| Formula | Symmetry | Case | Method | Average volume per atom [Å³/atom] | experimental value |
|---|---|---|---|---|---|
| trigonal Hf2S3Se | P3m1, #156 | - | optB88-vdW | 23 | - |
| trigonal Bi4GeTe7 | P-3m1, #164 | - | rev-vdW-DF2 | 33 | - |
| cubic AuSn2 | Fm-3m, #225 | - | PBEsol | 25 | AuSn2 (Pbca): volume 23.72 Å³/atom (diffraction) |
| TlGaAlP3 | Imm2 | - | MACE-MPA-0 (machine-learned potential) | 23 | - |
| orthorhombic CuCoMnO4 | Cmcm, #63 | - | PBE+U | 11 | - |
| C36 NbCo2 | P63/mmc, #194 | +2.4% [1-100] uniaxial strain | r2SCAN | 13 | unstrained NbCo2 (Fd-3m): volume 12.95 Å³/atom (diffraction) |
| tetragonal NiSn3P4 | I-42m, #121 | pressurized to 4 GPa | PBE | 22 | - |
| PbHfO3 | Imma | - | r2SCAN | 14 | PbHfO3 (Pbam): volume 14.10 Å³/atom (100 K, diffraction) |
| Mo2SSe3 | P-6m2 | - | PBE+D3(BJ) | 19 | - |
| tetragonal TaNbN | P4/nmm, #129 | - | PBEsol | 13 | - |
| orthorhombic MgZnO2 | Amm2, #38 | - | rigid-ion Morse (force field) | 9 | - |
| Sc4InN5 | R-3m | - | SevenNet-0 (machine-learned potential) | 12 | - |
| rhombohedral MgZnSe2 | R3m, #160 | - | LDA | 24 | - |
| rhombohedral silver tantalate (AgTaO3) | R-3c, #167 | - | PBEsol | 12 | AgTaO3 (R3c): volume 12.10 Å³/atom (diffraction) |
| Ni | Fm-3m | - | rev-vdW-DF2 | 11 | volume 10.94 Å³/atom (293 K, diffraction) |
| α-nickel sulphide | P63/mmc, #194 | - | PBEsol | 13 | volume 13.71 Å³/atom (300 K, diffraction) |